cubic RbCl (rubidium chloride) [Fm-3m, cubic], on the lattice of KCl
functional: DFT (PBE)
shear modulus (Hill average): 9.46 GPa
Young's modulus (Hill average): 25.50 GPa
elastic constant C11: 66.09 GPa
elastic constant C12: 8.97 GPa
elastic constant C44: 3.50 GPa
measured: unstrained RbCl (NaCl structure, Fm-3m): Young's modulus = 19.73 GPa (polycrystal, 298 K, Voigt-Reuss-Hill average of single-crystal constants, from single-crystal elastic constants); unstrained RbCl (rock salt, Fm-3m): shear modulus = 7.63 GPa (295 K, Hill average from single-crystal stiffnesses, ultrasonic pulse)

cubic Ba4Zr3SnO12 [Im-3m, cubic]
functional: MACE-MPA-0 (machine-learned potential)
shear modulus (Hill average): 83.74 GPa
Young's modulus (Hill average): 210.4 GPa
elastic constant C11: 268.7 GPa
elastic constant C12: 81.62 GPa
elastic constant C44: 77.79 GPa

cubic ZrSiO4 (zirconium(IV) silicate) [F-43m, cubic]
functional: MACE-MPA-0 (machine-learned potential)
shear modulus (Hill average): 15.51 GPa
Young's modulus (Hill average): 44.24 GPa
elastic constant C11: 113.2 GPa
elastic constant C12: 92.58 GPa
elastic constant C44: 20.40 GPa
Poisson's ratio (Hill average): 0.426
measured: ZrSiO4 (phase not stated): Poisson's ratio = 0.25 (298 K); ZrSiO4 (zircon, I41/amd): shear modulus = 98.5 GPa (293 K, resonant ultrasound spectroscopy), Young's modulus = 172 GPa (approximate)

ReO3-type tungstia
functional: DFT (PBEsol)
shear modulus (Hill average): 131.4 GPa
Young's modulus (Hill average): 335.5 GPa
energy relative to the P6/mmm structure: 0.62 meV/atom
Poisson's ratio (Hill average): 0.277
longitudinal speed of sound in a polycrystal: 7.810 km/s

trigonal TaV2RuCN3 [P3m1, trigonal]
functional: PET-OMAD-S (machine-learned potential)
shear modulus (Hill average): 181.9 GPa
Young's modulus (Hill average): 456.1 GPa
elastic constant C11: 496.1 GPa
elastic constant C12: 176.8 GPa
elastic constant C13: 187.5 GPa
elastic constant C33: 720.3 GPa

cubic MgTiAgTl [F-43m, cubic]
functional: PET-OMat-S (machine-learned potential)
shear modulus (Hill average): 23.76 GPa
Young's modulus (Hill average): 64.12 GPa
elastic constant C11: 83.89 GPa
elastic constant C12: 64.56 GPa
elastic constant C44: 42.68 GPa
Poisson's ratio (Hill average): 0.349

tetragonal KLaHf2O6 [P4/mmm, tetragonal]
functional: SevenNet-l3i5 (machine-learned potential)
shear modulus (Hill average): 88.26 GPa
Young's modulus (Hill average): 224.8 GPa
elastic constant C11: 309.3 GPa
elastic constant C12: 72.28 GPa
elastic constant C13: 97.57 GPa
elastic constant C33: 341.7 GPa

cubic BSb (boron antimonide) [F-43m, cubic]
functional: rev-vdW-DF2
shear modulus (Hill average): 84.34 GPa
Young's modulus (Hill average): 195.8 GPa
elastic constant C11: 181.0 GPa
elastic constant C12: 53.68 GPa
elastic constant C44: 101.8 GPa

tetragonal Hg3S2Se [I-4m2, tetragonal], on the lattice of Cd3S2Se
functional: DFT-LDA
remark: doubtful
shear modulus (Hill average): 13.35 GPa
Young's modulus (Hill average): 37.60 GPa
elastic constant C11: 93.26 GPa
elastic constant C12: 47.95 GPa
elastic constant C13: 62.92 GPa
elastic constant C33: 76.80 GPa

CdTe (cadmium(II) telluride)
functional: r2SCAN meta-GGA
shear modulus (Hill average): 14.43 GPa
Young's modulus (Hill average): 38.73 GPa
elastic constant C11: 52.46 GPa
elastic constant C12: 35.26 GPa
elastic constant C44: 20.40 GPa
measured: shear modulus = 14.2 GPa, Young's modulus = 38.1 GPa (literature aggregate value), C11 = 53.3 GPa (cubic, single crystal, 300 K, ultrasonic or resonance frequency), C12 = 36.8 GPa (cubic, single crystal), C44 = 20 GPa (single crystal)

tetragonal HfNbTa2Mo4 [P4/mmm, tetragonal]
functional: SevenNet-0 (machine-learned potential)
shear modulus (Hill average): 29.47 GPa
Young's modulus (Hill average): 84.43 GPa
elastic constant C11: 247.8 GPa
elastic constant C12: 198.2 GPa
elastic constant C13: 181.0 GPa
elastic constant C33: 262.4 GPa

chalcopyrite zinc silicon diarsenide [I-42d, tetragonal]
functional: PET-OMat-S (machine-learned potential)
shear modulus (Hill average): 44.34 GPa
Young's modulus (Hill average): 108.9 GPa
elastic constant C11: 108.9 GPa
elastic constant C12: 44.77 GPa
elastic constant C13: 47.30 GPa
elastic constant C33: 104.8 GPa